formula  space group  method  mean atomic volume [Å^3/atom]  experiment
CdHgSSe  P3m1  DFT (PBEsol)  26.9  -
Hg₄Te₃Se  P4̄3m  DFT-LDA  32.4  -
B₂CS  R3m  PET-OMAD-S (machine-learned potential)  8.8  -
Cd₂ZnMgO₄  Cmc2₁  MACE-MPA-0 (machine-learned potential)  14.5  -
AgCuAl  Imm2  PET-OMat-S (machine-learned potential)  14.7  -
GaMg₂Li  Fm3̄m  PET-MAD-S 1.6 (machine-learned potential)  18.0  volume 17.72 Å³/atom (diffraction)
rh-indium(III) oxide  -  MACE-MPA-0+D3(BJ) (machine-learned potential)  13.0  volume 12.61 Å³/atom (diffraction)
Si₂CGe  Pmn2₁  DFT (PBEsol)  14.8  -
SnSiC2  P-4m2  DFT (PBEsol)  12.9  -
Hf₂SrBaO₆  I4̄2m  MACE-MPA-0 (machine-learned potential)  14.4  -
FePt4Co3  P-4m2  EAM (force field)  12.9  -
CdZnS2  P63mc  DFT (PBE)  23.1  -
In₆SbP₃As₂  P3m1  PET-OMAD-S+D3(BJ) (machine-learned potential)  26.9  -
CdSnS3  R3m  PBE+D3(BJ)  21.6  -
ScVTa2O8  Imm2  MACE-MPA-0 (machine-learned potential)  11.9  -
Ga₂TaScAs₂  F222  DFT (PBEsol)  16.6  -
β-NaFeO2-type lithium indium selenide  -  DFT (PBE)  27.1  -
Sn₄Si₃GeO₁₆  Pmm2  DFT (PBE)  10.6  -
TaNb5N6  P-62m  MACE-MPA-0 (machine-learned potential)  10.9  -
α-aluminum oxide  -  PBEsol+D3  8.6  volume 8.47 Å³/atom (300 K, diffraction)
Sn₃GeO₈  Immm  DFT-LDA  11.1  -
ZrHfCN  P4/mmm  DFT (PBEsol)  12.0  -
Cs₄Si₂AsP₃  Cm  DFT (PBEsol)  32.8  -
Mo3WO12  P1  PET-OMat-S (machine-learned potential)  14.0  -
Mg₂CaAsN  C2/m  r2SCAN meta-GGA  21.2  -
NaCuO₂ (sodium cuprate(III))  C2/m  SevenNet-l3i5 (machine-learned potential)  12.1  volume 11.45 Å³/atom (diffraction)
Ga₄Sb₃As  P4̄3m  DFT-LDA  26.4  -
Cs₂SiCl₅F  I4mm  DFT (PBEsol)  28.2  -
HgGa₂Se₄ (mercury gallium selenide)  C2  r2SCAN meta-GGA  26.2  -
Al6As2PSb3  Cm  SCAN  25.5  -
W₃S₅Te  Cm  PET-OMat-S+D3(BJ) (machine-learned potential)  19.0  -
B2 HfCo  Pm-3m  DFT (PBEsol)  15.1  volume 15.84 Å³/atom (diffraction)